{"compound": "PbSnS2", "space_group": "P4/mmm, No. 123", "method": "DFT (LDA)", "V/N [Å³ per atom]": 23.8}
{"compound": "w-boron nitride", "space_group": "P63mc, No. 186", "system": "+2% biaxial strain in the (0001) plane", "method": "DFT (LDA)", "V/N [Å³ per atom]": 6.0, "lab value": "unstrained BN (F-43m): volume 5.91 Å³/atom (diffraction)"}